According to r²SCAN, orthorhombic Au7Ca3Ge2Sn2 (space group Imm2, no. 44) has a calculated band gap Eg of 0.00 eV.

According to HSE06, monoclinic O5Pb3Ti (space group P21, no. 4) has an atomic volume of 18.9 Å³/atom.

At the r²SCAN level, KCrSnS4 (space group Pm) shows a site magnetic moment (max.) of 2.78 μ_B, a magnetization of 0.00 T and a FM stabilisation energy against the most favourable competing order of -20 meV per magnetic atom.

According to r²SCAN, tetragonal Ag2GeHgSe4 (space group I-4, no. 82) has a ρ_calc of 6.27 g/cc, a decomposition energy (negative if stable) of 1 meV/atom and a crystal binding energy relative to isolated atoms of 2.78 eV atom⁻¹.

According to Boltzmann equation in r2SCAN+rVV10, TaNbW2S8 (space group Pmm2) (remark: relaxed again to a b axis 9% shorter than its try's) has a wave-like tunneling fraction of the lattice thermal conductivity at 300 K from the Boltzmann transport equation with r2SCAN of 0.21 % and a mean relative spectral width of the phonon modes at 300 K from Boltzmann transport theory at the r²SCAN level of 0.33 %.

According to r²SCAN, the hexagonal HfN2Sc(10-11) surface (space group P63/mmc, no. 194) has an electron work function of 3.21 eV.

According to PBEsol, rock-salt InTe has a ρ_calc of 6.89 g/cc, a decomposition energy (negative if stable) of -25 meV/atom and an electronic density of states at the Fermi level N(EF) of 0.44 per eV per atom. Experimentally, InTe (tetragonal, I4/mcm) has a density of 6.29 g/cm³.

According to r²SCAN, rhombohedral In3Te2 (space group R-3m, no. 166) has a spin polarization of the current (negative for minority spin) of 0.00 %, a min. plasma freq. over all directions of 3.47 eV, a free-carrier plasma frequency along the direction where it is highest of 4.73 eV, a product of bulk resistivity and electron mean free path of 23.1 10⁻¹⁶ Ω m², a ρ0λ along the optimal transport axis of 20.1 10⁻¹⁶ Ω m² and a ρ0λ along the worst transport axis of 33.2 10⁻¹⁶ Ω m².

At the r2SCAN+rVV10 level, orthorhombic InS3Sc (space group Cmc21, no. 36) shows a Λ50 at 300 K (phonon BTE, r2SCAN) of 56.5 nm and a four-phonon scattering fraction for heat-carrying modes at 300 K from the Boltzmann transport equation with r2SCAN of 12.4 %.

At the r²SCAN level, orthorhombic ordered TiGa1.5Al0.5 (space group Cmmm, no. 65) shows a bulk elastic modulus of 117 GPa.

According to HSE06, tetragonal Cu3PSe4 (space group I-42m, no. 121) has a calculated band gap Eg of 0.96 eV. In experiments on Cu3PSe4 (Pmn21), the band gap is 1.35 eV (optical band gap).

At the r2SCAN+rVV10 level, monoclinic As3InSe6 (space group P21/m, no. 11) shows a modulus of rigidity of 17 GPa and an elastic modulus of 41 GPa.

According to r²SCAN, the orthorhombic Ni3Si5Y2(101) surface (space group Ibam, no. 72) (NSP calculation) has a γ_surf of 1.48 J/m^2.

At the r²SCAN level, orthorhombic GaSi3Ti2 (space group Amm2, no. 38) shows a 300 K resistivity of 8-nm-wide square nanowires from r2SCAN, corrected for spin-orbit interaction where applicable of 27.7 μΩ cm, a r2SCAN Drude scattering time τ of electrons at 300 K, including any SOC correction of 20.6 fs, a r2SCAN Ziman electron-phonon resistivity at 77 K, SOC-corrected where applicable of 1.39 μΩ cm, a Drude plasma frequency from r2SCAN, SOC-corrected where applicable of 3.58 eV, a phonon-limited (1/ρ)(dρ/dT) at T = 300 K of 0.417 % per K and a r2SCAN electrical resistivity anisotropy ratio (max/min, including any SOC correction) of 2.95.

According to r2SCAN+rVV10, monoclinic H7Mn4 (space group P21/m, no. 11) has an atomic volume of 8.1 Å³/atom.

According to r²SCAN, hexagonal C3TlZr4 (space group P63/mmc, no. 194) has an atomic volume of 15.8 Å³/atom.

At the r²SCAN level, the tetragonal Mo2O6V(110) surface (space group P42/mnm, no. 136) shows an electron work function of 5.14 eV.

At the r2SCAN+U level, Zr2MoO6 (space group P-1) shows an atomic volume of 11.4 Å³/atom.

According to ensemble Monte Carlo (on r2SCAN's valleys corrected by HSE06, with an input set by hand), ilmenite-type MgO3Sn (space group R-3, no. 148) (bands: hse06, direction: fastest, kelvin: 300, field: 100, length: 50, screening: 0.0892) (remark: with an input chosen by hand) has a peak electron drift velocity of 2.244 10⁷ cm/s, an electric field to reach 90% of the maximum electron drift velocity of 200 kV/cm, an electron vd (100 kV/cm) of 1.53 10⁷ cm/s, an electron ⟨E⟩ at 100 kV/cm of 0.073 eV, an average electron velocity over the first 50 nm at 100 kV/cm of 1.42 10⁷ cm/s and an electron mobility parallel to the electric field (Monte Carlo) of 520 cm2/V·s.

At the r2SCAN, for the best-conducting or the mean polarisation level, orthorhombic Fe4Ni (space group Fmmm, no. 69) shows a ħω_p of the lowest plasmon (most conductive polarisation or polarisation average) of 7.05 eV.

At the r2SCAN+rVV10 level, monoclinic CdHg2Te3 (space group Cc, no. 9) shows a bulk elastic modulus of 43 GPa.

According to vdW-DF-cx, tetragonal Bi2OS2 (space group P4/nmm, no. 129) has an atomic volume of 21.6 Å³/atom.

According to r2SCAN+U, tetragonal Cu2O4RaSr (space group P4/mmm, no. 123) has an atomic volume of 14.6 Å³/atom.

According to HSEsol, triclinic AuCdO2 (space group P-1, no. 2) (remark: without LO-TO splitting) has a highest-frequency Γ mode without LO–TO splitting of 673 cm⁻¹.

According to HSE06, rhombohedral S2Te (space group R-3m, no. 166) has an atomic volume of 27.7 Å³/atom.

At the r²SCAN level, cubic AlNb6Sn (space group Pm-3, no. 200) (remark: the magnetic order is undecided) shows a magnetization M of 0.17 μB per atom.

At the r2SCAN+rVV10 level, rhombohedral In3Se (space group R-3m, no. 166) shows a mean imaginary relative permittivity ε″ due to interband transitions in the 800–2500 nm range of 32.1, a ⟨σ_abs⟩/V over the 700–1350 nm band for a small sphere in H₂O of 4.2 μm² per μm³ and a ⟨σ_abs⟩/V over the 400–700 nm band for a small sphere in H₂O of 12.2 μm² per μm³.

At the r2SCAN+U level, rhombohedral F8K2Ni3 (space group R-3m, no. 166) shows an atomic volume of 14.9 Å³/atom.

At the r2SCAN+rVV10 level, the orthorhombic Ca2O4Sn(101) surface (space group Pbam, no. 55) shows a γ_surf of 1.35 J/m^2.

At the r²SCAN level, half-Heusler BiNdPd shows an EPC constant λ at a p-type doping level of 0.05 holes/atom (r2SCAN) of 0.12, a logarithmic average phonon frequency ω_log at 0.05 holes per atom in r2SCAN of 12.2 meV, a Tc (anisotropic, r2SCAN, 0.05 holes/atom) of 0.0 K and a superconducting critical temperature Tc at a hole concentration of 0.05 per atom in r2SCAN of 0.0 K.

At the r²SCAN level, the orthorhombic AlU(130) surface (space group Cmcm, no. 63) shows a γ_surf of 1.38 J/m^2.

At the r²SCAN level, monoclinic C3Hf2Zr2 (space group C2/c, no. 15) shows an electrical resistivity of a square nanowire 8 nm wide at 300 K (r2SCAN) of 41.8 μΩ cm.